ordered Si0.5Ge0.25Sn0.25 (P-4m2), -2.4% biaxial strain in the (001) plane
functional: DFT-LDA
remark: without LO-TO splitting
highest zone-center phonon: 389 cm⁻¹

TaV3O8 (Cmmm)
functional: SevenNet-l3i5 (machine-learned potential)
volume: 11 Å³ per atom

B3 zinc oxide
functional: DFT (PBEsol)
remark: without LO-TO splitting
highest zone-center phonon: 385 cm⁻¹
measured: ZnO (P63mc): highest zone-centre phonon = 552 cm⁻¹ (the silent B1 mode, at 10 K, by inelastic neutron scattering, on a single crystal)

Si8C5Ge3 (Cm), +1.2% uniaxial strain along [001]
functional: r2SCAN meta-GGA
density of states within about 0.4 eV of the Fermi level: 0.101 states/eV per atom
energy relative to the unstrained cell: 1.365 meV/atom
uniaxial stress, positive in tension: 2.585 GPa

ordered ZnGa0.5Al1.5O4 (Cm), +1.6% biaxial strain in the (100) plane
functional: SevenNet-0 (machine-learned potential)
energy relative to the unstrained cell: 5.553 meV/atom
mean in-plane stress, positive in tension: 5.154 GPa

ZrTiTa2Si2 (Amm2)
functional: SCAN
density of states within about 0.2 eV of the Fermi level: 0.788 states/eV per atom

MoSnS2Se2 (P3m1)
functional: PBE+D3(BJ)
density: 5.840 g/cm³
mean distance to the nearest neighbour: 2.552 Å
lattice constant a: 3.432 Å
lattice constant c: 12.18 Å
mean distance from the Sn site to its 6 nearest neighbours: 2.626 Å

Ruddlesden–Popper Zr2Ba3O7
functional: SevenNet-0 (machine-learned potential)
shear modulus (Hill average): 63.02 GPa
Young's modulus (Hill average): 160.0 GPa
elastic constant C11: 228.3 GPa
elastic constant C12: 60.56 GPa
elastic constant C13: 68.34 GPa
elastic constant C33: 192.5 GPa

ordered Na0.5Li0.5TaO3 (R32)
functional: PBEsol0
calculated smallest direct gap: 5.198 eV

WReO6 (P4/mmm)
functional: PET-OMat-S (machine-learned potential)
shear modulus (Hill average): 134.7 GPa
Young's modulus (Hill average): 337.1 GPa
elastic constant C11: 601.2 GPa
elastic constant C12: 41.64 GPa
elastic constant C13: 37.72 GPa
elastic constant C33: 597.9 GPa

Al5InN3As3 (P3m1), at 8 GPa
functional: r2SCAN+D3(BJ)
density of states within about 0.4 eV of the Fermi level: 0.232 states/eV per atom

NbZrN2 (Imma)
functional: DFT (PBE)
formation energy: -1.3 eV per atom

hexagonal Na3Bi (P63/mmc)
functional: DFT (PBEsol)
elastic constant C44: 7.35 GPa
Poisson's ratio (Hill average): 0.254
longitudinal speed of sound in a polycrystal: 2.929 km/s
transverse speed of sound in a polycrystal: 1.683 km/s
elastic Debye temperature: 178.0 K

hexagonal GeSb4Te7 (P-3m1)
functional: vdW-DF-cx
calculated smallest direct gap: 0.146 eV

WTiLi2O6 (R3), -1.2% uniaxial strain along [0001]
functional: DFT (PBE)
mean transverse strain: 0.291 %

Al2Mo (I4/mmm)
functional: DFT-LDA
density of states within about 0.2 eV of the Fermi level: 0.902 states/eV per atom
mean Fermi velocity: 3.084 10⁵ m/s

Sn2HfGeSi2N8 (Cm)
functional: DFT (PBEsol)
volume: 11 Å³ per atom

gadolinium scandate (GdScO3) (Pnma), +3% biaxial strain in the (001) plane
functional: DFT (PBE)
largest spin moment on one atom: 6.778 μB
energy relative to the unstrained cell: 18.40 meV/atom
mean in-plane stress, positive in tension: 7.670 GPa

ZrTi2WN4 (P2/m)
functional: DFT (PBE)
remark: doubtful: it includes the strain energy of another functional's geometry
formation energy: -1.2 eV per atom

wurtzite aluminum nitride
functional: DFT (PBEsol)
shear modulus (Hill average): 119.2 GPa
Young's modulus (Hill average): 298.9 GPa
elastic constant C11: 379.7 GPa
elastic constant C12: 137.2 GPa
elastic constant C13: 107.3 GPa
measured: shear modulus = 126 GPa (ceramic, hot-pressed), Young's modulus = 310 GPa (ceramic, 99.8% pure), C11 = 410 GPa, C12 = 149 GPa, C13 = 100 GPa (wurtzite, 300 K)

WMoZn12 (R-3m), -3% biaxial strain in the (0001) plane
functional: DFT (PBEsol)
remark: doubtful
density of states within about 0.4 eV of the Fermi level: 0.367 states/eV per atom

SnTiCs4Cl12 (P4/mmm), at 0.5 GPa
functional: DFT (PBEsol)
calculated band gap: 2.3 eV

In6SbAs2P3 (P31m), +1% biaxial strain in the (0001) plane
functional: PET-MAD-S 1.6 (machine-learned potential)
volume: 28 Å³ per atom

PtCo2Fe3 (P4/mmm), -2.25% biaxial strain in the (001) plane, other dimensions held
functional: DFT (PBEsol)
density of states within about 0.4 eV of the Fermi level: 1.085 states/eV per atom
spin polarisation near the Fermi level: -34.65 %
largest spin moment on one atom: 2.590 μB
mean in-plane stress, positive in tension: -9.831 GPa